First-principles data

LiSrZnF6 (P312, no. 149), +1.5% isotropic strain within the (0001) plane by r2SCAN meta-GGA → cell volume per atom 13 Å³/atom
BiInSe3 (P2_1/m, no. 11) by HSE06 hybrid DFT → cell volume per atom 29 Å³/atom
Ti3Ru4Al (Pmmm, no. 47) by r2SCAN meta-GGA → cell volume per atom 14 Å³/atom
TeCl3 (Cm, no. 8), at 2 gigapascals by MACE-MPA-0+D3(BJ) (machine-learned potential) → cell volume per atom 28 Å³/atom
IrAl2 (Fm-3m, no. 225) by SevenNet-0 (machine-learned potential) → cell volume per atom 17 Å³/atom
Pb3SnSe4 (C2/m, no. 12) by PET-OMat-S (machine-learned potential) → cell volume per atom 29 Å³/atom
TaPt2Ni (I4/mmm, no. 139) by SevenNet-l3i5 (machine-learned potential) → cell volume per atom 15 Å³/atom
Ag3PS4 (Pmn2_1, no. 31), +1.5% isotropic strain within the (001) plane by r2SCAN meta-GGA → cell volume per atom 22 Å³/atom [experiment: unstrained Ag3PS4 (Pmn21): volume 21.32 Å³/atom (diffraction)]